DFT results

LaMn3Ge2 (P6_3/mmc) was studied in DFT (PBEsol), where its average DOS within approximately ±0.4 eV of the Fermi level equals 0.970 states/eV per atom, its spin polarisation of the electronic states near the Fermi level equals 8.68 %, its G_Hill equals 49.34 GPa, its polycrystalline Young's modulus (Hill) equals 130.1 GPa, its elastic stiffness constant C11 equals 192.5 GPa and its elastic stiffness constant C12 equals 133.2 GPa. A calcium-on-magnesium substitution in wolframite-type MgMoO4 (P2/c) (1/4 substitution) was studied in r2SCAN meta-GGA, where its calculated largest energy gap near the Fermi level equals 3.005 eV and its calculated energy gap between occupied and unoccupied states equals 3.005 eV. Experiment gives MgMoO4 (C2/m) an optical gap of 4.97 eV (the energy at which the edge's Urbach tails converge, from 100 to 500 K, by optical absorption, on a single crystal). ordered Al0.6In0.4As0.4Sb0.6 (Cm) was studied in HSE06 hybrid DFT (remark: doubtful: it includes the strain energy of another functional's geometry), where its energy of mixing ΔE_mix (reference states: In5As2Sb3 and Al5As2Sb3, both in space group Cm) equals 0.198 meV/atom. A cesium-on-rubidium substitution in RbF2 (I4/mmm) (1/8 substitution) was studied in DFT (PBEsol), where its substitutional energy equals -0.40 eV. HfCl2Br2 (P2/c) was studied in rev-vdW-DF2, where its G_Hill equals 5.63 GPa, its polycrystalline Young's modulus (Hill) equals 14.74 GPa and its Poisson's ratio (Hill) equals 0.308. Within HSE06 hybrid DFT, N substituting for O (3-fold site) in LuBiO4 (C2/c) (1 in 16) (remark: doubtful: the result may have an error that comes from the set-up or the analysis) is found to have a calculated largest energy gap near the Fermi level of 1.713 eV. A (0001)-cut slab of Ta5Mo2 (film thickness ~13 Å, {111}-oriented with respect to the parent cubic axes, W in place of the outermost Ta) was studied in MS0, where its average DOS within approximately ±0.2 eV of the Fermi level equals 0.929 states/eV per atom. The (1 0 0) facet of RbMoPO5Cl (P4/nmm) (9.7-Å-thick slab) was studied in SOGGA, where its net spin moment equals 0.11 μ_B/atom. The (11-20) facet of ZrNi2Sn (P6_3/mmc) (10.6-Å-thick slab) was studied in GAM, where its average DOS within approximately ±0.2 eV of the Fermi level equals 0.761 states/eV per atom. TiO2 (I4/m) was studied in DD-PBE0, where its calculated largest energy gap near the Fermi level equals 3.235 eV and its calculated energy gap between occupied and unoccupied states equals 3.235 eV. In experiments on TiO2 (anatase, I41/amd), the band gap is 3.14 eV (powder, single-beam photoacoustic spectroscopy). Within r2SCAN meta-GGA, the (1 0 0) facet of TiSi2-type RuAl2 (5.9-Å-thick slab) is found to have a surface energy γ of 2.56 J/m². Within MACE-MPA-0 (machine-learned potential), Ti2Cu3Al (P6_3/mmc) is found to have a heat of formation of -0.21 eV per atom. Within r2SCAN+SOC, B substituting for N in Ti3InN (Cmmm) (1 in 6) (remark: doubtful: it includes the strain energy of another functional's geometry) is found to have a substitutional energy of 3.01 eV. Within r2SCAN meta-GGA, a sulfur-on-fluorine substitution (site 1 of 3) in BaBOF3 (P2_1/c) (1/24 substitution) (remark: doubtful: the cell isn't fully relaxed) is found to have a total spin magnetic moment of the cell of 1 μ_B and a largest atomic spin magnetic moment of 0.451 μ_B. Within optPBE-vdW, the (1 0 0) facet of Pd5Ag7 (C2/m) (6.4-Å-thick slab) is found to have a work function Φ of 5.04 eV. A neutral missing fluorine atom in Au4FBr3 (Cmm2) (32-atom cell, chemical potentials of the pure elements) was studied in HSE06+D3(BJ) (remark: doubtful: it includes the strain energy of another functional's geometry), where its formation enthalpy equals 2.96 eV. The (1 0 0) facet of CsCu5Se3 (Pmma) (19.8-Å-thick slab) was studied in r2SCAN meta-GGA, where its ionization potential equals 4.19 eV. A nitrogen-on-oxygen substitution in RbAgO2 (C2/c) (1/16 substitution) was studied in BEEF-vdW, where its total spin magnetic moment of the cell equals 1 μ_B and its largest atomic spin magnetic moment equals 0.626 μ_B. Within DFT-LDA, a (001) film of Ni4Au2Si7 (about 8 Å thick, with Co for the outermost Ni) is found to have an average DOS within approximately ±0.2 eV of the Fermi level of 0.602 states/eV per atom. A calcium-on-barium substitution (12-fold site) in Ba2SrIn (P4mm) (1/16 substitution) was studied in HSE06 hybrid DFT, where its average DOS within approximately ±0.4 eV of the Fermi level equals 0.970 states/eV per atom. Within N12-SX, a (100) film of RbMgAgTe2 (about 9 Å thick) is found to have an EA of 2.24 eV. Ba8AgAs5 (I-4) was studied in r2SCAN+D3(BJ) (remark: doubtful: it includes the strain energy of another functional's geometry), where its heat of formation equals -1.24 eV per atom. TbB2 (P6/mmm) was studied in OFR2, where its average DOS within approximately ±0.2 eV of the Fermi level equals 1.217 states/eV per atom, its ⟨vF⟩ equals 1.601 10⁵ m/s, its spin polarisation of the electronic states near the Fermi level equals -72.34 % and its largest atomic spin magnetic moment equals 5.881 μ_B. In experiments on TbB2 (P6/mmm), the ordered moment is 8.3 μB (for Tb, 5 K, neutron powder diffraction). Within HSE06 hybrid DFT, a cadmium-on-gold substitution (site 1 of 2) in Au4InSb (P2/c) (1/16 substitution) (remark: doubtful: it includes the strain energy of another functional's geometry) is found to have a substitutional energy of -0.16 eV. Within r2SCAN meta-GGA, a (110)-cut slab of Nb4W3Mo4 (~9 Å thick, indexed on the ordered crystal's axes, outermost W replaced by Ta) is found to have a work function Φ of 4.24 eV. An atomically thin sheet of KPb2C2O6F (P6_3/mmc) (1 monolayer) was studied in r2SCAN+D3(BJ), where its ionization potential equals 5.45 eV. Within DFT (PBEsol), a neutral silver-on-copper antisite in AgCuGa (P-6m2) (36-atom cell, chemical potentials of the pure elements) is found to have a formation enthalpy of 0.06 eV. A gold-on-silver substitution in Zr4Ag (I4/mmm) (1/5 substitution) was studied in PET-MAD-S 1.6 (machine-learned potential), where its substitutional energy equals -1.07 eV. Within r2SCAN+SOC, the (0 1 0) facet of ZrMoGe (Pnma) (7.1-Å-thick slab) is found to have an average DOS within approximately ±0.2 eV of the Fermi level of 0.557 states/eV per atom. Within r2SCAN meta-GGA, Ti5B2Se (I4/mcm) is found to have an average DOS within approximately ±0.4 eV of the Fermi level of 0.996 states/eV per atom. Within WC, a neutral missing zirconium atom (site 2 of 3) in Zr5S8 (C2/m) (Zr-rich case, periodic cell with 26 atoms) (remark: doubtful: it includes the strain energy of another functional's geometry) is found to have a formation enthalpy of 4.18 eV. Within r2SCAN+rVV10, Zr substituting for Al in chalcopyrite AgAlSe2 (I-42d) (1 in 10) is found to have a substitutional energy of 0.27 eV.